{"formula": "CeLaFe2Pb2", "sg": "P4mm, #99", "xc": "DFT-PBEsol", "remark": "doubtful", "cell volume per atom [A^3/atom]": 23.8}
{"formula": "CuAgTa2O6", "sg": "R32, #155", "xc": "DFT-PBE", "cell volume per atom [A^3/atom]": 11.7}
{"formula": "ScAlIn2O6", "sg": "R3, #146", "case": "[0001] axis strained uniaxially by -3%", "xc": "PET-OMAD-S (machine-learned potential)", "cell volume per atom [A^3/atom]": 11.1}
{"formula": "ordered Ga0.6Al0.4Sb", "sg": "R3m, #160", "case": "at p = 1.5 GPa", "xc": "DFT-PBE", "cell volume per atom [A^3/atom]": 29.2}
{"formula": "CrW3C2N2", "sg": "Fmm2", "case": "+2.4% biaxial strain in the (001) plane", "xc": "DFT-r2SCAN", "cell volume per atom [A^3/atom]": 10.1}
{"formula": "wurtzite AlN", "case": "(0001) plane strained biaxially by +1.5%", "xc": "DFT (LDA)", "cell volume per atom [A^3/atom]": 10.4, "observed": "unstrained AlN (P63mc): volume 10.43 Å³/atom (diffraction)"}
{"formula": "Ga2AlAs3", "sg": "P3m1, #156", "xc": "GFN1-xTB (tight binding)", "cell volume per atom [A^3/atom]": 23.2}
{"formula": "α-quartz SiO2", "case": "[1-100] axis strained uniaxially by +2%", "xc": "AM05", "cell volume per atom [A^3/atom]": 13.6, "observed": "unstrained SiO2 (P3221): volume 13.03 Å³/atom (diffraction)"}
{"formula": "Hg2O", "sg": "Pn-3m, #224", "xc": "PET-OMAD-S (machine-learned potential)", "cell volume per atom [A^3/atom]": 22.0}
{"formula": "Y2ScAlN4", "sg": "P2/m, #10", "xc": "SevenNet-l3i5 (machine-learned potential)", "cell volume per atom [A^3/atom]": 12.5}
{"formula": "ordered W0.5Mo0.5O3", "sg": "Amm2, #38", "case": "at p = 1.5 GPa", "xc": "DFT-PBE", "cell volume per atom [A^3/atom]": 14.3}
{"formula": "Mo5B2Si (T2)", "case": "(001) plane strained biaxially by +1.2%", "xc": "MACE-MPA-0 (machine-learned potential)", "cell volume per atom [A^3/atom]": 12.7, "observed": "unstrained Mo5B2Si (I4/mcm): volume 12.47 Å³/atom (diffraction)"}